Crystal	Symmetry	System	Theory	Remark	Result	measured
scheelite-type SrWO4	-	-	r2SCAN meta-GGA	doubtful: it includes the strain energy of another functional's geometry	formation energy -2.87 eV per atom	formation enthalpy -1639 kJ/mol (298 K, Barin's thermochemical tables)
Cs3PS3	#160	-	r2SCAN+D4	-	formation energy -1.17 eV per atom	-
In5Ga2P3Bi4	#160	-	PET-MAD-S 1.6 (machine-learned potential)	without LO-TO splitting	highest phonon wavenumber at q = 0 (without LO–TO splitting) 311 cm-1	-
hexagonal TiB2	-	-0.75% [11-20] uniaxial strain	HSE06 hybrid DFT	-	lowest q = 0 optical phonon frequency ν_opt (minus sign if imaginary) 538.4 cm-1	-
ScV2Ga4	#139	-	DFT (PBEsol)	-	density of states N(E) averaged over approximately E_F ± 0.2 eV 0.521 states/eV per atom	-
La2Ag2Al	Immm	-	r2SCAN meta-GGA	-	density of states N(E) averaged over approximately E_F ± 0.2 eV 0.932 states/eV per atom; isotropic shear modulus μ (Hill approximation) 14.94 GPa; isotropic Young's modulus in the Voigt–Reuss–Hill (VRH) scheme 41.52 GPa; Poisson's ratio (Hill) 0.390; longitudinal sound speed in the polycrystalline material 3.501 km/s; polycrystalline shear wave velocity 1.487 km/s	-
W2Nb2CN3	#38	-	HSE06 hybrid DFT	-	computed band gap 0.00 eV	-
Nb2RuMo	#47	-	vdW-DF2	-	density of states N(E) averaged over approximately E_F ± 0.2 eV 0.877 states/eV per atom; Fermi-surface average of v_F 3.624 10⁵ m/s; isotropic shear modulus μ (Hill approximation) 73.36 GPa; isotropic Young's modulus in the Voigt–Reuss–Hill (VRH) scheme 195.5 GPa; Poisson's ratio (Hill) 0.333; longitudinal sound speed in the polycrystalline material 5.662 km/s	-
SrPt4In	F-43m	-	DFT (PBEsol)	-	Drude ħω_p (rms average over x, y and z) 3.686 eV; orientation-averaged ρλ product 20.72 10⁻¹⁶ Ω m²; Poisson's ratio (Hill) 0.339; longitudinal sound speed in the polycrystalline material 3.965 km/s; polycrystalline shear wave velocity 1.957 km/s; θ_D from the mean sound velocity 247.3 K	-
Na2PbHgCl6	#146	-1.5% [1-100] uniaxial strain	r2SCAN meta-GGA	-	volume per atom 26.9 Å3/atom	-
SnCdSe2	P-4m2	-	HSE06 hybrid DFT	-	ρ 4.867 g/cm3; mean distance to the closest neighbouring atom 2.760 Å; length of lattice vector a 4.432 Å; lattice constant c 13.52 Å; mean Sn-site bond distance (CN = 4) 2.903 Å	-
SrPdH4	#71	-	DFT (PBEsol)	-	highest Γ-point phonon frequency of the simulation cell 1922 cm-1	-
Rb2TaSCl5	#107	-	WC	doubtful	reciprocal of the direction-averaged inverse hole effective mass 1.949 m_0	-
Sc4SbTe4	#12	-1% [001] uniaxial strain	HSE06 hybrid DFT	-	computed band gap 0.00 eV	-
Sr2BeN2	#139	-	r2SCAN meta-GGA	without LO-TO splitting	highest phonon wavenumber at q = 0 (without LO–TO splitting) 1214 cm-1	-
YTaN2O	#26	-	DFT (PBEsol)	-	polycrystalline shear wave velocity 3.404 km/s; θ_D from the mean sound velocity 486.6 K	-